Computed values

At the DFT-LDA level, a (11-20) slab of ZnMgO2 (R-3m) (9.1 Å film) (remark: doubtful: it includes the strain energy of another functional's geometry) shows a specific surface energy of 2.05 J m-2.
According to DFT-LDA, the neutral S self-interstitial in Mo2STe3 (P3m1) (24-atom cell, from the pure elements) (remark: doubtful: it includes the strain energy of another functional's geometry) has a formation enthalpy of 0.83 eV.
According to AM05, a (110) slab of B1 ZrN (11.3 Å film) (remark: doubtful: it includes the strain energy of another functional's geometry) has a specific surface energy of 2.94 J m-2.
According to revPBE, a (111) slab of SnTi3 (Pm-3m) (4.8 Å film) has a calculated VBM–CBM gap of 0.00 eV.
According to DFT (PBE), a neutral vacancy on the N sublattice (site 3 of 4) in Ga3InN4 (Pm) (32-atom cell) has a calculated width of the largest electronic gap close to E_F of 1.854 eV and a calculated E_LUMO − E_HOMO of 0.000 eV. In experiments on In0.25Ga0.75N (alloy, wurtzite, P63mc), the band gap is 2.71 eV (film, spectroscopic ellipsometry).
According to GLLB-SC, an isolated sheet of ZrHfS4 (C2/m) (1 layer) has a reciprocal of the direction-averaged inverse hole effective mass of 0.309 m0.
According to PBE+D3, an isolated sheet of Al2SeS (R3m) (3 layers) (remark: doubtful) has an ionisation energy of 5.59 eV.
At the LDA (VWN) level, A7 Sb (remark: doubtful) shows a density of states within about 0.2 eV of the Fermi energy of 0.068 states/eV per atom.
According to optB88-vdW, a (11-20) slab of Ni3Ir (R-3m) (7.8 Å film) has a calculated VBM–CBM gap of 0.00 eV.
According to PET-OMat-S (machine-learned potential), CrAgSeTe (Cm) has a cell volume per atom of 23.8 Å³ per atom.
According to DFT (PBEsol), Cr3Si-type Mo3Si has a density of states within about 0.4 eV of the Fermi energy of 0.504 states/eV per atom.
According to r2SCAN meta-GGA, a (100) slab of Pb5S4Se (Immm) (8.6 Å film) has an ionisation energy of 4.85 eV.
According to DFT (PBEsol), the (11-20) surface of L11 CoPt (R-3m) (8.0 Å film) has a calculated VBM–CBM gap of 0.00 eV. Measurements on bulk CoPt (P4/mmm) find a band gap of 0 eV (metallic, no gap).
According to PET-OMat-S+D3(BJ) (machine-learned potential), Sb substituting for Ge (site 2 of 2) in HfZrGe2O8 (C2) (1 in 4) has a ΔE_sub of 2.44 eV.
At the DFT (PBEsol) level, MoWGeSi3 (Amm2) shows a density of states within about 0.2 eV of the Fermi energy of 0.103 states/eV per atom.
At the rev-vdW-DF2 level, an I atom occupying a Te lattice site (next to 6 Ge) in Ge2SbAlTe5 (P3m1) (1 in 20) (remark: doubtful) shows a net magnetic moment of the simulation cell (spin only) of 0.071 μB and a maximum local spin moment of 0.002 μB.
At the DFT (PBE) level, a (001) slab of rutile HfO2 (8.0 Å film) shows a specific surface energy of 2.13 J m-2.
At the DFT (PBEsol) level, a (010) slab of SnGeS2 (Cm) (3.9 Å film) shows an ionisation energy of 4.90 eV.
According to DFT (PBEsol), a (100) slab of Si5C3Ge2 (C2) (3.8 Å film) has an average nearest-neighbor distance of 1.967 angstrom, a slab thickness between the outermost nuclei of 2.828 angstrom and a shortest interatomic distance d_min of 1.812 angstrom.
At the DFT (PBEsol) level, a (0001) slab of corundum-type In2O3 (R-3c) (7.3 Å film) shows an average nearest-neighbor distance of 2.068 angstrom, a slab thickness between the outermost nuclei of 4.911 angstrom and a shortest interatomic distance d_min of 1.993 angstrom.
According to r2SCAN meta-GGA, the (110) surface of half-Heusler ScAuSn (F-43m) (11.5 Å film) has an E_vac − E_F of 4.18 eV.
According to r2SCAN meta-GGA, a (001) slab of γ-CuTi (P4/nmm) (11.8 Å film) has a specific surface energy of 2.71 J m-2.
According to DFT-LDA, In8SeS5 (P2/m) has a formation energy of -0.49 eV atom⁻¹.
According to DFT-LDA, a Bi atom occupying a Sn lattice site (site 1 of 2) in Si3GeSn2 (P3m1) (12.5% Bi) (remark: doubtful) has a density of states within about 0.4 eV of the Fermi energy of 0.153 states/eV per atom.
At the DFT (PBE) level, a (100) slab of TaScO4 (Cmmm) (10.0 Å film) shows an ionisation energy of 6.28 eV.
At the MACE-MPA-0 (machine-learned potential) level, ZrSiC2 (P63mc) shows an elastic constant C44 of 23.22 GPa.
At the DFT (PBEsol) level, Ge2ScBiSeTe4 (Cm) shows a cell volume per atom of 28.9 Å³ per atom.
According to PET-MAD-S 1.6 (machine-learned potential), BiLiO3 (R-3c) has a cell volume per atom of 11.9 Å³ per atom.
At the MACE-MPA-0 (machine-learned potential) level, a (110) slab of Cs2BrI (P4/mmm) (9.3 Å film) shows a specific surface energy of 0.15 J m-2.
According to DFT (PBE), the (111) surface of bcc Fe (Im-3m) (8.9 Å film) (remark: doubtful: it includes the strain energy of another functional's geometry) has a specific surface energy of 2.99 J m-2. As measured, Fe (Im-3m) has a mean surface energy of 2 J/m².
At the PBE+D3 level, BiSn (Cmce) (remark: doubtful: it includes the strain energy of another functional's geometry) shows a formation energy of 0.03 eV atom⁻¹.
According to AM05, an As atom occupying a Si lattice site (6-fold site) in ReNbSi (P31m) (1 in 9) (remark: doubtful: it includes the strain energy of another functional's geometry) has a ΔE_sub of 1.28 eV.